According to PET-OMat-S (machine-learned potential), the neutral point defect V_Zr (site 2 of 2) in ordered Hf₀.₂₅Zr₀.₅Ti₀.₂₅N (space group Pmm2) (32-atom supercell, referenced to the pure elements) has a formation enthalpy of 3.0 eV.
At the DFT-PBEsol level, the (0001) C40 TaGe₂ surface (film 9.0 angstroms in thickness) shows a mean nearest-neighbour distance of 2.613 Å, a film thickness (nucleus to nucleus) of 7.099 Å and a smallest interatomic separation of 2.556 Å.
According to DFT-HSE06, S substituting for Se (next to 3 Mo) in MoWSe4 (space group P-6m2) (1 in 16) has a computed max. energy gap near E_F of 1.261 eV and a computed E_LUMO − E_HOMO of 1.261 eV. In the lab, Mo0.5W0.5Se2 (monolayer, P63/mmc) shows an optical gap of 1.57 eV (monolayer, 300 K, photoluminescence).
According to revPBE, the neutral point defect Hᵢ in ordered HfVGe₀.₅Si₀.₅ (space group P4mm) (24-atom supercell, referenced to the pure elements) (remark: doubtful: it includes the strain energy of another functional's geometry) has a formation enthalpy of -0.1 eV.